Q: What does r2SCAN give for an In$_{Ge}$ center (site 4 of 6) in monoclinic SnGe$_{11}$ [#5] (1-in-22 replacement)?
A: The substitutional energy is 0.6 eV.

Task: estimate the r2SCAN result for neutral scandium on the strontium site in rhombohedral Sr₂ScRuO₆ [R3̄] (30-atom cell) (remark: not the ground state).
Answer: M$_{tot}$ per cell 8 μ_B and largest on-site spin moment 1.629 μ_B

Q: What does PBEsol give for the hexagonal SnTe (10-10) surface [#194] (film thickness 11.2 Å)?
A: The mean NN distance is 3.066 angstrom, the separation of the film's two opposite outermost atomic planes is 9.801 angstrom and the minimum atomic pair distance r$_{min}$ is 3.036 angstrom.

Q: What does PBEsol give for monoclinic MnFeSnF$_{6}$ [#5] (remark: doubtful: the cell and its end members may not have kept one structure)?
A: The ΔE$_{mix}$ vs. P-31m Mn$_{2}$SnF$_{6}$ and P-31m Fe$_{2}$SnF$_{6}$ is 30.45 meV atom⁻¹.

Q: What does MACE-MPA-0 (machine-learned potential) give for trigonal Sr$_{3}$TiAl$_{2}$O$_{9}$ [#164]?
A: The G$_{Hill}$ is 76.93 GPa, the Hill-averaged Young's modulus is 198.4 GPa, the elastic tensor component C$_{11}$ is 259.9 GPa, the elastic tensor component C$_{12}$ is 107.0 GPa, the elastic tensor component C$_{13}$ is 106.8 GPa and the elastic tensor component C$_{33}$ is 254.7 GPa.

Q: What does r2SCAN give for the orthorhombic Cs$_{3}$VO$_{2}$S$_{2}$ (100) surface [#44] (film thickness 13.0 Å)?
A: The VBM depth below vacuum is 4.3 eV.

Q: What does r2SCAN give for orthorhombic Ir$_{8}$Mg$_{5}$CdSi$_{2}$ [#38]?
A: The ρ$_{calc}$ is 13.29 g/cm3, the mean NN distance is 2.596 angstrom, the length of lattice vector a is 6.045 angstrom, the cell parameter along the b axis is 6.051 angstrom, the unit-cell edge length c is 12.49 angstrom and the Cd–neighbour distance averaged over the 8 closest atoms is 2.733 angstrom.

Q: What does HSEsol give for monoclinic NbW$_{2}$S$_{3}$TeSe$_{2}$ [#8]?
A: The calculated band gap E$_{g}$ is 0.0 eV.

Q: What does SCAN+rVV10 give for the tetragonal VCuAl (100) surface [#129] (film thickness 7.6 Å)?
A: The density of states within about 0.2 eV of the Fermi energy is 0.587 states/eV per atom.

Q: What does LDA give for the tetragonal Ta$_{3}$Mo$_{2}$Fe (110) surface [#123] (film thickness 8.9 Å)?
A: The magnetization M is 0.1 μB/atom.

Q: What does PBEsol give for orthorhombic HfZrIn$_{2}$N$_{4}$ [#74]?
A: The average volume per atom is 12 Å³/atom.

Q: What does vdW-DF-cx give for hexagonal SrNi$_{3}$Al$_{2}$ [#191]?
A: The density of states within about 0.4 eV of the Fermi energy is 0.459 states/eV per atom.

Task: estimate the SevenNet-l3i5 (machine-learned potential) result for a V$_{Fe}^{0}$ center (4-fold site) in tetragonal Fe$_{5}$Al$_{3}$B$_{2}$ [#127] (40-atom host supercell, chemical potentials taken from the elemental phases).
Answer: formation energy 1.2 eV

Q: What does r2SCAN give for an In$_{Al}^{0}$ center in orthorhombic In$_{2}$Al$_{2}$NP$_{3}$ [#25] (32-atom host supercell, chemical potentials taken from the elemental phases)?
A: The formation energy is 1.2 eV.

Q: What does LDA give for hexagonal NiCu$_{3}$ [#187]?
A: The density of states within about 0.2 eV of the Fermi energy is 0.527 states/eV per atom, the avg. Fermi velocity v$_{F}$ is 5.347 10⁵ m/s and the largest on-site spin moment is 0.000 μ_B.

Task: estimate the PET-OMat-S (machine-learned potential) result for rutile VO2 [P42/mnm] (remark: doubtful: it relaxed to a cell whose proportions differ from the given one's by over 8%).
Answer: average volume per atom 10 Å³/atom
As measured, it has a volume of 9.77 Å³/atom (diffraction).